Computed values

TaReSe4 (P-6m2), at 1.5 GPa
functional: GGA-PBEsol
computed bandgap: 0.00 eV

hexagonal WS2 (P63/mmc), +2% equibiaxial strain in (0001), other strain components zero
functional: rSCAN
computed bandgap: 0.89 eV
expt.: unstrained WS2 (P63/mmc): band gap 1.3 eV (approximate)

cubic Cd2LiGe (F-43m)
functional: r2SCAN+D3(BJ)
computed bandgap: 0.00 eV

PbTiO3, 2D form
functional: PBEsol+U
remark: doubtful
computed bandgap: 3.03 eV

orthorhombic PbF2, +3.6% equibiaxial strain in (001), other strain components zero
functional: GGA-PBEsol
computed bandgap: 4.30 eV
expt.: unstrained PbF2 (CaF2 type, Fm-3m): band gap 5.0 eV (approximate)

trigonal ordered Hg0.5Zn0.5Se (P3m1)
functional: HSE03
computed bandgap: 0.64 eV

ZnGa2O4 spinel, +1.2% uniaxial strain parallel to [111]
functional: HSE06@PBE
computed bandgap: 4.20 eV

ZnO (F-43m), +1% biaxial strain in the (111) plane
functional: DFT-LDA
computed bandgap: 0.53 eV
expt.: unstrained ZnO (zinc blende, F-43m): band gap 3.27 eV

Ge4SSe3 (Pm), +2% uniaxial strain along [100], other dimensions held
functional: PBEsol0
computed bandgap: 2.11 eV
expt.: GeS0.25Se0.75 (alloy, Pnma): band gap 1.27 eV (nanostructure, diffuse reflectance)

AlGa2N3 (P3m1)
functional: r²SCAN
computed bandgap: 2.81 eV
expt.: AlGa2N3 (alloy, P63mc): band gap 4.09 eV (film, photoluminescence peak)

tetragonal CrFe3 (P4/mmm)
functional: LAK
remark: doubtful
computed bandgap: 0.00 eV

orthorhombic ZnIn2O4 (Pnma), +2.4% uniaxial deformation along [100], cell otherwise fixed
functional: DFT-LDA
computed bandgap: 0.56 eV

monoclinic Sc3Zn2CdGa3O12 (Cm), -3% uniaxial deformation along [010], cell otherwise fixed
functional: HSE
computed bandgap: 3.98 eV

beta-PtO2 (Pnnm), -1.2% isotropic strain within the (001) plane
functional: HSE06@PBE
computed bandgap: 1.78 eV
expt.: PtO2 (P-3m1): band gap 1.3 eV (film, optical)

trigonal CdPbSe2 (P3m1)
functional: r2SCAN+SOC
computed bandgap: 1.02 eV

trigonal InGa4AlAs6 (P3m1), -1.5% uniaxial deformation along [0001], cell otherwise fixed
functional: HSE06@PBE
computed bandgap: 1.01 eV